Formula & Space group & System & experiment & Method & Calculated electronic band gap [eV] \\
\hline
PW & I4$_{1}$md & - & PW (B31, Pnma): band gap 0 eV (a metal, no gap) & HISS+SOC & 0.00 \\
C3H6CrN2O6 & P21/m & - & - & DD-RSH-CAM & 4.94 \\
AlAuTi & P6$_{3}$/mmc & (10$\bar{1}$0)-plane biaxial strain: +1.5% & - & HSE06 & 0.00 \\
Ag5HCl4 & I4/mmm & on the lattice of Na5HCl4 & - & HSE06 & 1.69 \\
Co$_{2}$MgSi & Fm$\bar{3}$m & - & - & PBEsol+DMFT & 0.00 \\
HfPt$_{2}$Se$_{5}$Te & P3m1 & (0001)-plane biaxial strain: -1.5% & - & HSE06 & 0.00 \\
AgCuO$_{4}$Sb$_{2}$ & P1 & - & - & B1WC & 2.56 \\
Ge$_{2}$Hf & Cmcm & - & band gap 0 eV (a metal, no gap) & vdW-DF3-opt2 & 0.00 \\
Ba$_{2}$BiN$_{4}$V & P4mm & - & - & HSE06 & 0.00 \\
cubic antiperovskite Ca$_{3}$GeO & - & (001)-plane biaxial strain: +2% & unstrained Ca3GeO (Imma): band gap 0.8 eV (powder, diffuse reflectance) & HSE12s & 0.33 \\
Bi2Se3 & P31c & - & Bi2Se3 (tetradymite type, R-3m): band gap 0.28 eV & HSE06 & 1.31 \\
Co$_{3}$MnNi$_{3}$Pt & Amm2 & lattice fixed to that of MnFeCo$_{3}$Ni$_{3}$ & - & r2SCAN & 0.00 \\